Calculations on ZnBeS2 [No. 122] with vdW-DF-cx yield a hole effective mass (harmonic mean over directions) of 0.595 m_0.
With DFT-PBEsol, we obtain for Sc2La4O9 [No. 156] a ρ of 6.097 g/cm3, a mean nearest-neighbor separation of 2.252 Å, a lattice parameter a of 3.768 Å, a cell parameter along the c axis of 17.48 Å and an average Sc-site bond length (4 nearest neighbors) of 2.141 Å.
Calculations on SnAg2SSe2 [No. 36] with PET-MAD-S 1.6 (machine-learned potential) yield a Hill shear modulus of 8.95 GPa, an aggregate Young's modulus Y (VRH) of 24.97 GPa, a Hill-averaged Poisson ratio of 0.395, a polycrystalline longitudinal elastic wave velocity v_l of 3.074 km s⁻¹, a polycrystalline shear wave velocity of 1.279 km s⁻¹ and a Debye characteristic temperature from elastic data of 144.4 K.
With BEEF-vdW, we obtain for SnInAu8Pd2 [No. 2] a V/N of 19 Å³/atom.
Calculations on CaZn3Ge [I4mm] with DFT-PBEsol yield an electronic DOS in a window of about ±0.2 eV centered on the Fermi energy of 0.279 states/eV per atom, a Hill shear modulus of 41.32 GPa, an aggregate Young's modulus Y (VRH) of 103.5 GPa, a polarization-averaged intraband plasma energy of 5.571 eV, a free-carrier plasma energy in the ab plane of 5.371 eV and a bare c-axis plasma frequency ω_p,c of 5.949 eV.
Calculations on GaCuBeS3 [No. 8] with SevenNet-0+D3(BJ) (machine-learned potential) yield a softest optical mode frequency at q = 0 (negative if unstable) of 85.15 cm^-1.
Calculations on InPt2Sc3 [No. 123] with DFT-r2SCAN yield a heat of formation of -1.1 eV per atom.
Calculations on NbLuS2O2 [No. 5] with r2SCAN+D3(BJ) (remark: doubtful) yield an average ε_∞ of 8.029 and a direction-averaged n(0) of 2.834.
In experiments on MoYB4 (Pbam), the volume is 10.51 Å³/atom (diffraction). With SCAN, we obtain for MoYB4 [No. 191] a V/N of 10 Å³/atom.
Calculations on BaNiSn2Ge [I4mm] with DFT-PBEsol yield a V/N of 23 Å³/atom.
With MS-PBEl, we obtain for CdLiCsO2 [No. 156] a hole effective mass (harmonic mean over directions) of 1.068 m_0.
With PET-OMat-S (machine-learned potential), we obtain for BiZnNa [No. 186] a softest optical mode frequency at q = 0 (negative if unstable) of 51.85 cm^-1.
Calculations on zircon-type VLaO4 with DFT-r2SCAN yield a softest optical mode frequency at q = 0 (negative if unstable) of 83.55 cm^-1, a lattice thermal conductivity (κ_xx + κ_yy + κ_zz)/3 at 300 K of 8.102 W/(m·K), a lattice thermal conductivity κ_⊥ (normal to c) at 300 K of 7.185 W/(m·K), a c-axis lattice thermal conductivity at 300 K of 9.936 W/(m·K) and an average lattice thermal conductivity of the isotopically pure crystal at 300 K of 8.110 W/(m·K).
With DFT-PBEsol, we obtain for ZnCuY2Sb2O2 [No. 115] a heat of formation of -1.7 eV per atom.
With DFT (LDA), we obtain for Sc2Rb2F4BrCl3 [No. 107] a heat of formation of -3.2 eV per atom.
With PET-MAD-S 1.6 (machine-learned potential), we obtain for Cd2PbRb2Te4 [No. 12] a Hill shear modulus of 10.93 GPa, an aggregate Young's modulus Y (VRH) of 27.59 GPa, a Hill-averaged Poisson ratio of 0.263, a polycrystalline longitudinal elastic wave velocity v_l of 2.482 km s⁻¹, a polycrystalline shear wave velocity of 1.408 km s⁻¹ and a Debye characteristic temperature from elastic data of 139.5 K.